DFT results

ordered Mg$_{0.4}$Cd$_{0.2}$Zn$_{0.4}$Se (#44)
functional: DFT-HSE06
calculated direct band gap: 2.395 eV

scheelite-type lutetium phosphate, (001) surface, 11.0 Å thick film
functional: r2SCAN+rVV10
calculated direct band gap: 5.692 eV
measured: bulk LuPO4 (I41/amd): optical gap = 8.6 eV (host exciton creation energy)

Ce1 Cs2 I6 (#225), (111) surface, 20.3 Å thick film
functional: SCAN+rVV10
calculated direct band gap: 0.931 eV

Al1 In1 Te3 (#14), (010) surface, 16.2 Å thick film
functional: DFT-HSE06
remark: doubtful: the cells may differ in a second way, such as a distortion that only some of them made, so their differences needn't come from the stated change
calculated direct band gap: 1.574 eV